crystal	space group	case	method	volume [Å³ per atom]	lab value
orthorhombic Zr2TiCo2Si3	Cmc21	biaxially strained by +2% in the (001) plane	HISS	15	-
tetragonal Hf5SnSi2	I4/mcm	-	PET-OMat-S (machine-learned potential)	20	-
Cu2CdSnTe4	I-42m	+2.4% biaxial strain in the (110) plane	DFT (PBEsol)	30	-
tausonite (SrTiO3)	-	-	DFT (PBEsol)	12	volume = 11.91 Å³/atom (diffraction)